[DFT-PBEsol] O6Pb2RuSn (P4/mmm): lattice constant a = 3.968 Å, lattice constant c = 8.154 Å, density = 9.446 g/cm³, mean distance to the nearest neighbour = 2.150 Å
[DFT-PBE] rhombohedral AlLaO3 (remark: doubtful): hole mass (harmonic mean over directions) = 1.614 m_e
[GLLB-SC] CdMgTe4Zn2 (Pm): hole mass (harmonic mean over directions) = 0.298 m_e
[DFT-PBE] HgSe2Zn (P3m1), (10-10) plane strained biaxially by +0.8%: energy relative to the unstrained cell = 0.670 meV/atom, mean in-plane stress, positive in tension = 0.619 GPa
[AM05] GeSi (I-4m2): density of states within about 0.2 eV of the Fermi level = 0.360 states/eV per atom, mean Fermi velocity = 13.31 10⁵ m/s
[DFT-PBEsol] NbO6Sr2Ti (P4/mmm), pressurized to 4 GPa: lattice constant a = 3.936 Å, lattice constant c = 7.860 Å, density = 5.617 g/cm³, mean distance to the nearest neighbour = 2.109 Å, shortest distance from Ti to its first shell of neighbours = 1.950 Å, longest distance from Ti to its first shell of neighbours = 1.968 Å
[PET-OMat-S (machine-learned potential)] orthorhombic PtSi (Pnma): volume = 15 Å³/atom; vs experiment: volume = 14.79 Å³/atom (diffraction)
[PET-OMAD-S+D3(BJ) (machine-learned potential)] In4SSe3 (P-3m1), P-3m1-ordered, unlike-pair fraction 0%: volume = 27 Å³/atom
[WC] P2Se3Ti3 (P-62m): density of states within about 0.2 eV of the Fermi level = 0.458 states/eV per atom
[DFT (LDA)] Heusler Co2MnSi: volume = 10 Å³/atom; vs experiment: volume = 11.09 Å³/atom (diffraction)
[DFT-PBE] Hf2Si3Ti2V (Pm), (010) plane strained biaxially by -0.75%: longest distance from Hf to its first shell of neighbours = 2.884 Å, strain normal to the (010) plane = 0.813 %
[MACE-MPA-0 (machine-learned potential)] BIn5N6 (R3): volume = 14 Å³/atom
[PET-OMAD-S (machine-learned potential)] LuS (P63mc): energy relative to the rocksalt structure = 307.8 meV/atom
[DFT-PBE] Al4As3P (Amm2): lattice constant a = 4.017 Å, lattice constant b = 8.031 Å, lattice constant c = 11.35 Å, density = 3.298 g/cm³, mean distance to the nearest neighbour = 2.438 Å, shortest distance from Al to its first shell of neighbours = 2.411 Å
[DFT-PBE] MnS (Cmc2_1): largest spin moment on one atom = 4.039 μB; vs experiment: MnS (α, Fm-3m): ordered moment = 5 μB (for Mn, low temperature, neutron diffraction)
[DFT-r2SCAN] Cd3SSe2 (Cm): shortest distance from Se to its first shell of neighbours = 2.637 Å, longest distance from Se to its first shell of neighbours = 2.672 Å
[DFT (LDA)] Al2O2Se (I4/mmm) (remark: without LO-TO splitting): highest zone-center phonon frequency = 737 cm-1
[DFT-PBEsol] B4Ir5 (P6_3/mmc), (0001) plane strained biaxially by +3%: volume = 11 Å³/atom
[DFT-PBE] B2 CoFe (Pm-3m), pressurized to 15 GPa (remark: doubtful): spin polarisation near the Fermi level = -59.13 %
[DFT-PBE] CoFeSi (Pnma): volume = 11 Å³/atom
[HSE06@PBE] OI-HfO2: calculated band gap = 5.9 eV; vs experiment: HfO2 (phase not stated): band gap = 5.68 eV (approximate value)
[DFT-PBE] HfNb2O8Zr (Pm) (remark: doubtful): density of states within about 0.4 eV of the Fermi level = 0.426 states/eV per atom
[SevenNet-l3i5 (machine-learned potential)] C5Ta2V3 (P-6m2): volume = 10 Å³/atom
[DFT-PBE] B5Mn3Pt9 (Amm2): largest spin moment on one atom = 3.910 μB
[DFT-PBEsol] CdSe2Zn (P3m1): mean electron effective mass = 0.07 m_e
[DFT (LDA)] Ge2Al2S5 (P-3m1): volume = 18 Å³/atom
[DFT (LDA)] CuPt-ordered GaInSb2: volume = 31 Å³/atom
[DFT-PBE] Nb3Zn (Pmm2): formation energy = 0.1 eV/atom
[DFT-PBE] HgPbSe3Sr (P-6): volume = 40 Å³/atom
[DFT (LDA)] MgO2Zn (R-3m): calculated band gap = 2.7 eV; vs experiment: Mg0.5Zn0.5O (alloy): band gap = 4.5 eV (film, metastable solid solution)
[mBJ] GaMgO4Sc (R3m): mean electron effective mass = 0.56 m_e
[DFT (LDA)] Pb2SSe3Sn2 (I4/mmm), pressurized to 1 GPa: volume = 26 Å³/atom